Compound; Space group; System; experiment; Method; Computed band gap [eV]
CsK2InBr4; I4/mmm; at 4 GPa; -; LDA; 2.03
Y2NbCu6; P6/mmm; -; -; HSE06; 0.00
Ti3NbRu2; P4/mmm; on the lattice of Ti3NbCo2; -; HSE06; 0.00
MgRhCo2C; P4/mmm; +2.25% biaxial strain in the (001) plane, other dimensions held; -; r2SCAN; 0.00
CuNbO3; P2_1/c; -; CuNbO3 (C2/m): band gap 2.0 eV; evGW@r2SCAN; 1.58
antifluorite dimagnesium carbide; -; +2% uniaxial strain along [111]; -; HSE06; 1.38
carbon ditelluride; P4_2/mnm; -; -; MN12-SX; 1.34
Cs3RbOI2; Immm; +1% biaxial strain in the (001) plane; -; HSE06; 2.01
Ru3PtAl4; R-3m; -0.75% biaxial strain in the (0001) plane; -; r2SCAN; 0.00
Cd6Se5Te; C2/m; at 2 GPa; -; HSE06; 0.00
RbTiBr3; P6_3/mmc; -; -; rev-vdW-DF2; 0.00
beta-indium monoselenide; P6_3/mmc; -; band gap 1.28 eV; DD-r2SCANH; 1.56